Q: What does AK13 give for moganite (SiO2) (space group C2/c)?
A: The mean electronic dielectric constant ε∞ is 2.251 and the isotropically averaged refractive index n(λ → ∞) is 1.500.
As measured, SiO2 (amorphous) has an electronic permittivity of 2.13 (293 K, square of refractive index) and a refractive index of 1.46 (glass).

Q: What does PBEsol give for tetragonal MgCdO2 (space group I-42d) (remark: doubtful)?
A: The mean electronic dielectric constant ε∞ is 4.419, the direction-averaged lattice contribution to the thermal conductivity at 300 K is 12.58 W/m·K, the lattice thermal conductivity perpendicular to the c axis at 300 K is 12.57 W/m·K, the lattice thermal conductivity parallel to c (300 K) is 12.60 W/m·K, the average κL at 300 K (isotopically pure) is 13.11 W/m·K and the isotropically averaged refractive index n(λ → ∞) is 2.102.

Task: estimate the r²SCAN+D3(BJ)-ATM result for monoclinic Na3InP2O8 (space group C2/m).
Answer: mean electronic dielectric constant ε∞ 2.640 and isotropically averaged refractive index n(λ → ∞) 1.625

Task: estimate the AK13 result for orthorhombic MgCd5Se6 (space group C222).
Answer: mean electronic dielectric constant ε∞ 5.038 and isotropically averaged refractive index n(λ → ∞) 2.244

Task: estimate the HLE16 result for monoclinic Rb2KTlCl4 (space group P2/m) (on the lattice of Rb2KTlBr4).
Answer: mean electronic dielectric constant ε∞ 2.033 and isotropically averaged refractive index n(λ → ∞) 1.426

Task: estimate the PBEsol result for trigonal HgZn5S6 (space group P3m1) (remark: doubtful).
Answer: mean electronic dielectric constant ε∞ 6.722, direction-averaged lattice contribution to the thermal conductivity at 300 K 3.776 W/m·K, lattice thermal conductivity perpendicular to the c axis at 300 K 5.247 W/m·K, lattice thermal conductivity parallel to c (300 K) 0.832 W/m·K, average κL at 300 K (isotopically pure) 3.998 W/m·K and isotropically averaged refractive index n(λ → ∞) 2.593

Task: estimate the PBEsol result for monoclinic Rb2Na3LiH6 (space group C2).
Answer: mean electronic dielectric constant ε∞ 3.182 and isotropically averaged refractive index n(λ → ∞) 1.784

Q: What does PBEsol give for RbKNaSb (space group F-43m) (remark: doubtful)?
A: The mean electronic dielectric constant ε∞ is 8.055 and the isotropically averaged refractive index n(λ → ∞) is 2.838.

Q: What does PBEsol give for monoclinic BeZn2CdSeTe3 (space group Pm) (remark: doubtful)?
A: The mean electronic dielectric constant ε∞ is 8.388 and the isotropically averaged refractive index n(λ → ∞) is 2.896.

Q: What does r2SCAN give for SrPb3S4 (space group R-3m) (-0.5% uniaxial strain along [1-100]) (remark: doubtful)?
A: The mean electronic dielectric constant ε∞ is 9.133 and the isotropically averaged refractive index n(λ → ∞) is 3.022.

Task: estimate the r2SCAN result for HfTi2O6 (space group C2).
Answer: mean electronic dielectric constant ε∞ 4.918 and isotropically averaged refractive index n(λ → ∞) 2.218

Task: estimate the r2SCAN result for monoclinic Hf3ZrO8 (space group Pm).
Answer: mean electronic dielectric constant ε∞ 5.428 and isotropically averaged refractive index n(λ → ∞) 2.330

Task: estimate the r2SCAN result for monoclinic AlInF4 (space group C2/c).
Answer: mean electronic dielectric constant ε∞ 3.297 and isotropically averaged refractive index n(λ → ∞) 1.816

Task: estimate the r²SCAN+D4 result for monoclinic Be2Zn2SeTe3 (space group Cm).
Answer: mean electronic dielectric constant ε∞ 7.102 and isotropically averaged refractive index n(λ → ∞) 2.665

Q: What does r2SCAN give for cubic CdS (space group F-43m) (+0.8% uniaxial strain along [111])?
A: The mean electronic dielectric constant ε∞ is 5.500 and the isotropically averaged refractive index n(λ → ∞) is 2.345.
In the lab, unstrained CdS (hawleyite, F-43m) shows a refractive index of 2.5 (at 589 nm). In the lab, unstrained CdS (zincblende, F-43m) shows an electronic permittivity of 5.27.

Q: What does r²SCAN+D4 give for tetragonal CdMg4O5 (space group I-4m2)?
A: The mean electronic dielectric constant ε∞ is 3.243, the isotropically averaged refractive index n(λ → ∞) is 1.801 and the linear birefringence (e-ray index minus o-ray index) is -0.011.

Task: estimate the r²SCAN+D4 result for orthorhombic Cs3Br2Cl (space group Cmcm).
Answer: mean electronic dielectric constant ε∞ 2.439 and isotropically averaged refractive index n(λ → ∞) 1.562

Task: estimate the r2SCAN result for Rb2TlInO4 (space group P2/m).
Answer: mean electronic dielectric constant ε∞ 4.206 and isotropically averaged refractive index n(λ → ∞) 2.051

Task: estimate the r²SCAN+D4 result for tetragonal CuAlS2 (space group P4_2/m).
Answer: mean electronic dielectric constant ε∞ 4.412, isotropically averaged refractive index n(λ → ∞) 2.100 and linear birefringence (e-ray index minus o-ray index) 0.105
Measurements on CuAlS2 (chalcopyrite, I-42d) find a refractive index of 2.4.

Task: estimate the PBEsol result for trigonal CdHgMg4S6 (space group P3m1) (remark: doubtful).
Answer: mean electronic dielectric constant ε∞ 5.242 and isotropically averaged refractive index n(λ → ∞) 2.290

Task: estimate the PBEsol result for tetragonal InAlP2 (space group I-42d).
Answer: mean electronic dielectric constant ε∞ 9.515 and isotropically averaged refractive index n(λ → ∞) 3.085
In the lab, InAlP2 (alloy, F-43m) shows a refractive index of 2.9251 (film, at 1735.21 nm, spectroscopic ellipsometry at 1.735 µm).

Task: estimate the r2SCAN result for Mg3CdTe2S2 (space group Cmm2).
Answer: mean electronic dielectric constant ε∞ 4.941 and isotropically averaged refractive index n(λ → ∞) 2.223

Q: What does PBEsol give for monoclinic RbTaSI2Cl2 (space group C2)?
A: The mean electronic dielectric constant ε∞ is 4.572 and the isotropically averaged refractive index n(λ → ∞) is 2.138.

Task: estimate the PBEsol result for cubic SrGeF6 (space group Fm-3m) (+1.2% biaxial strain in the (111) plane).
Answer: mean electronic dielectric constant ε∞ 1.874, isotropically averaged refractive index n(λ → ∞) 1.369, linear birefringence (e-ray index minus o-ray index) -0.005 and lowest optical phonon frequency at Γ (imaginary shown as negative) -26.15 1/cm

Q: What does PBEsol give for triclinic Li6Br2I3Cl (space group P1)?
A: The mean electronic dielectric constant ε∞ is 3.084 and the isotropically averaged refractive index n(λ → ∞) is 1.756.

Task: estimate the PBEsol result for cubic KRb2P (space group Fm-3m) (remark: doubtful).
Answer: mean electronic dielectric constant ε∞ 6.790 and isotropically averaged refractive index n(λ → ∞) 2.606

Task: estimate the PBEsol result for orthorhombic BaScAgTe2Se (space group Cmcm) (remark: doubtful).
Answer: mean electronic dielectric constant ε∞ 10.84 and isotropically averaged refractive index n(λ → ∞) 3.293

Q: What does PBEsol give for Rb6Cl2I3Br (space group C2)?
A: The mean electronic dielectric constant ε∞ is 2.689 and the isotropically averaged refractive index n(λ → ∞) is 1.640.

Q: What does PBEsol give for tetragonal Ag4Cl3Br (space group I-42m) (+0.75% uniaxial strain along [001]) (remark: doubtful)?
A: The mean electronic dielectric constant ε∞ is 4.417 and the isotropically averaged refractive index n(λ → ∞) is 2.102.

Task: estimate the r²SCAN+D3(BJ) result for tetragonal CsKZnO2 (space group I4mm).
Answer: mean electronic dielectric constant ε∞ 2.912, isotropically averaged refractive index n(λ → ∞) 1.706 and linear birefringence (e-ray index minus o-ray index) 0.111

Q: What does r2SCAN give for RbScSnBr6 (space group P312)?
A: The mean electronic dielectric constant ε∞ is 3.425 and the isotropically averaged refractive index n(λ → ∞) is 1.851.

Task: estimate the PBEsol result for orthorhombic MgCd3SeTe3 (space group Pmm2) (+2% uniaxial strain along [010], other dimensions held) (remark: doubtful).
Answer: mean electronic dielectric constant ε∞ 7.857 and isotropically averaged refractive index n(λ → ∞) 2.803